B1 PbS by r²SCANh (remark: without LO-TO splitting) → highest Γ-point phonon frequency 32 1/cm; vs observed: highest zone-centre phonon 65.04 cm⁻¹ (300 K, zone-centre TO phonon)
orthorhombic TbMnO3 by optB88-vdW (remark: without LO-TO splitting) → highest Γ-point phonon frequency 624 1/cm; vs observed: highest zone-centre phonon 644.4 cm⁻¹ (orthorhombic perovskite, single crystal, 300 K, far-infrared reflectivity)
Li3NiCoMnO6 (C2) by HSE06+D3 (remark: without LO-TO splitting) → highest Γ-point phonon frequency 649 1/cm
cubic SiP2O7 (Pa-3) by HSE06+D3 (remark: without LO-TO splitting) → highest Γ-point phonon frequency 1392 1/cm; vs observed: highest zone-centre phonon 1234 cm⁻¹ (cubic, polycrystal, Ag mode, Raman spectroscopy)
spinel CdCr2O4 (Fd-3m) by HSE06+D3 (remark: without LO-TO splitting) → highest Γ-point phonon frequency 720 1/cm; vs observed: highest zone-centre phonon 647 cm⁻¹ (cubic spinel, single crystal, 290 K, Raman scattering)
La2Hf2O7 pyrochlore by r²SCAN (remark: without LO-TO splitting) → highest Γ-point phonon frequency 756 1/cm; vs observed: highest zone-centre phonon 755 cm⁻¹ (pyrochlore, powder, highest Raman-active mode, F2g, Raman spectroscopy)
1T-PtS2 by PET-OMat, harmonic, on a structure that the potential relaxed and DFT didn't (remark: without LO-TO splitting) → highest Γ-point phonon frequency 327 1/cm; vs observed: PtS2 (P-3m1): highest zone-centre phonon 343 cm⁻¹ (film, Raman)
cubic Cs2AgBiBr6 by LDA (remark: without LO-TO splitting) → highest Γ-point phonon frequency 188 1/cm; vs observed: highest zone-centre phonon 175 cm⁻¹ (single crystal, Raman spectroscopy at 532 nm)
ceria (CeO2) (Fm-3m) by r²SCAN+D4 (remark: without LO-TO splitting) → highest Γ-point phonon frequency 439 1/cm; vs observed: highest zone-centre phonon 464 cm⁻¹ (cubic fluorite, ceramic, 300 K, Raman scattering)
Cs2HfF6 (P-3m1) by BLYP (remark: without LO-TO splitting) → highest Γ-point phonon frequency 546 1/cm
fluorite-type SrCl2 (Fm-3m) by LAK (remark: without LO-TO splitting) → highest Γ-point phonon frequency 191 1/cm
FePS3 (C2/m) by MS2 (remark: without LO-TO splitting) → highest Γ-point phonon frequency 625 1/cm; vs observed: highest zone-centre phonon 580 cm⁻¹ (at room temperature, by Raman scattering, on a single crystal)
MgO by PBE (remark: without LO-TO splitting) → highest Γ-point phonon frequency 365 1/cm; vs observed: highest zone-centre phonon 396.5 cm⁻¹ (rocksalt, single crystal, 295 K, infrared reflectance)
MgAl2O4 spinel (Fd-3m) by rVV10 (remark: without LO-TO splitting) → highest Γ-point phonon frequency 733 1/cm; vs observed: highest zone-centre phonon 768 cm⁻¹ (cubic spinel, single crystal, confocal Raman)
LaVO4 (P21/c) by PBEsol, harmonic, on the crystal relaxed again in that (remark: without LO-TO splitting) → highest Γ-point phonon frequency 885 1/cm; vs observed: highest zone-centre phonon 882 cm⁻¹ (single crystal, polarized Raman)
diamond (C) by r²SCANh (remark: without LO-TO splitting) → highest Γ-point phonon frequency 1351 1/cm; vs observed: highest zone-centre phonon 1332 cm⁻¹ (diamond, single crystal, T2g, Raman)